Simulation summary

Q: What does DFT (PBE) give for MoNb in Cmmm (at p = 8 GPa)?
A: The lowest optical-branch frequency at the BZ center (negative for an imaginary mode) is 196.6 1/cm.

Task: estimate the Stillinger-Weber (force field) result for SSeTeZn$_3$ in P3m1.
Answer: lowest optical-branch frequency at the BZ center (negative for an imaginary mode) 36.69 1/cm

Q: What does SevenNet-l3i5 (machine-learned potential) give for Cu$_3$Pd$_3$Sn$_2$ in R$\bar{3}$m?
A: The lowest optical-branch frequency at the BZ center (negative for an imaginary mode) is 33.23 1/cm.

Task: estimate the DFT (PBEsol) result for cubic perovskite BaO$_3$Ti (remark: doubtful).
Answer: lowest optical-branch frequency at the BZ center (negative for an imaginary mode) -197.4 1/cm

Task: estimate the PET-MAD-S 1.6 (machine-learned potential) result for O$_2$Ti in Fm$\bar{3}$m (in the ZrO$_2$ lattice).
Answer: lowest optical-branch frequency at the BZ center (negative for an imaginary mode) -259.6 1/cm

Q: What does PET-OMat-S (machine-learned potential) give for AlFe$_2$InSc$_4$ in Pmmm?
A: The lowest optical-branch frequency at the BZ center (negative for an imaginary mode) is 70.51 1/cm.

In experiments on unstrained GeO2 (P42/mnm), the electronic permittivity is 4.1 (in the basal plane).
Task: estimate the DFT (PBEsol) result for GeO$_2$ in P6$_2$22 (in the TiO$_2$ lattice).
Answer: lowest optical-branch frequency at the BZ center (negative for an imaginary mode) 88.15 1/cm and mean clamped-ion dielectric constant 3.136

Q: What does SCAN give for Al$_4$As$_3$Sb in P$\bar{4}$3m?
A: The lowest optical-branch frequency at the BZ center (negative for an imaginary mode) is 91.90 1/cm.

Task: estimate the MACE-MPA-0 (machine-learned potential) result for Ag5CuSn2 in Pmm2.
Answer: lowest optical-branch frequency at the BZ center (negative for an imaginary mode) 46.28 1/cm

Q: What does DFT (PBE) give for PbSe$_2$Sn in R$\bar{3}$m?
A: The lowest optical-branch frequency at the BZ center (negative for an imaginary mode) is 17.27 1/cm.

Task: estimate the MACE-MPA-0 (machine-learned potential) result for AlBSb$_2$ in P$\bar{4}$m2 (ε = +2.4% along [110], all other strain components zero).
Answer: lowest optical-branch frequency at the BZ center (negative for an imaginary mode) 81.73 1/cm

Task: estimate the MACE-MPA-0 (machine-learned potential) result for Al$_2$NiRu in P4/mmm ((001) plane strained biaxially by -1.6%).
Answer: lowest optical-branch frequency at the BZ center (negative for an imaginary mode) 157.4 1/cm

Q: What does DFT (PBEsol) give for orthorhombic MgSiN2 in Pna21 (+2% biaxial strain in the (010) plane)?
A: The lowest optical-branch frequency at the BZ center (negative for an imaginary mode) is 204.4 1/cm and the mean clamped-ion dielectric constant is 4.457.

Task: estimate the DFT (PBE) result for HfO$_4$Zr in P$\bar{4}$2$_1$m.
Answer: lowest optical-branch frequency at the BZ center (negative for an imaginary mode) 93.40 1/cm, mean clamped-ion dielectric constant 4.870, polarization-averaged long-wavelength refractive index 2.207 and optical anisotropy Δn (n$_e$ − n$_o$) 0.140

Task: estimate the SevenNet-0 (machine-learned potential) result for Cd$_3$Mg$_2$S$_4$Se in R3m.
Answer: lowest optical-branch frequency at the BZ center (negative for an imaginary mode) 23.75 1/cm

Q: What does MACE-MPA-0 (machine-learned potential) give for PdNiGeSi in Pmc21?
A: The lowest optical-branch frequency at the BZ center (negative for an imaginary mode) is 104.4 1/cm.